First-principles data

r-BN (R3m), at 1 GPa | rev-vdW-DF2 | computed minimum direct energy gap: 4.716 eV; vs expt.: BN (hexagonal (layered), P63/mmc): smallest direct gap 6.42 eV (film, 300 K, photocurrent excitation spectroscopy)
ordered Cs0.5K0.5Br0.5I0.5 (R3m, no. 160), -1% [0001] uniaxial strain | r2SCAN meta-GGA | computed minimum direct energy gap: 4.423 eV
Mg4TeSe3 (Pm-3m) | HSEsol+SOC | computed minimum direct energy gap: 1.780 eV
LiAgGa2S4 (I-42m, no. 121) | WC | computed minimum direct energy gap: 1.393 eV
HgBi2F8 (C2/m, no. 12) | HSE06 hybrid DFT | computed minimum direct energy gap: 4.965 eV
MgBeGe2P4 (I-4), -2% biaxial strain in the (110) plane | MS0 | computed minimum direct energy gap: 1.529 eV
Ba4Bi2O (I4mm) | HSE12 | computed minimum direct energy gap: 1.328 eV
α-PbO2-type GeO2 (Pbcn) | QSGW | computed minimum direct energy gap: 5.643 eV; vs expt.: GeO2 (rutile, P42/mnm): band gap 4.68 eV
ordered Sn0.25Si0.75 (P-4m2, no. 115), +1.5% [100] uniaxial strain | r2SCAN meta-GGA | computed minimum direct energy gap: 0.519 eV
YGaN2 (P-4m2, no. 115), +1% [100] uniaxial strain | HSE06 hybrid DFT | computed minimum direct energy gap: 2.865 eV
IF3 (Cmc2_1, no. 36), P = 1 GPa | DSH | computed minimum direct energy gap: 4.572 eV
PbHg4S5 (Imm2, no. 44) | evGW0@r²SCAN | computed minimum direct energy gap: 1.531 eV
Ag2HgCl2Br2 (C2), +3.38% shear strain between [001] and [010] | mTASK | computed minimum direct energy gap: 2.430 eV
Mg2SiTe4 (I-42m, no. 121) | PBEsol+SOC | computed minimum direct energy gap: 1.892 eV
ordered Li0.5Na0.5NbS3 (Pmm2, no. 25) | HSE06 hybrid DFT | computed minimum direct energy gap: 1.032 eV
K3RbCl4 (Cmmm) | DFT (PBEsol) | computed minimum direct energy gap: 5.020 eV
K3AuO2 (Ibam, no. 72) | DFT (PBEsol) | computed minimum direct energy gap: 2.092 eV
TiSnPtS6 (R3, no. 146), +2.4% biaxial strain parallel to (0001), zero out-of-plane strain | HSEsol+SOC | computed minimum direct energy gap: 1.581 eV
KNO2 (Imm2, no. 44) | Hartree-Fock | computed minimum direct energy gap: 14.16 eV
chalcopyrite CuBSe2 (I-42d) | HSE06 hybrid DFT | computed minimum direct energy gap: 2.424 eV
ZrSe3 (P2_1/m, no. 11), +3% biaxial strain parallel to (001), zero out-of-plane strain | r²SCAN+D3(BJ) | computed minimum direct energy gap: 1.196 eV
Sr2CaSbBr2Cl (P4/mmm, no. 123) | HISS | computed minimum direct energy gap: 2.541 eV
AlBP2 (P3m1, no. 156), +1.5% [1-100] uniaxial strain | HSE06 hybrid DFT | computed minimum direct energy gap: 1.948 eV
BClBrI (P21/m), at 1 GPa | DFT-LDA | computed minimum direct energy gap: 3.226 eV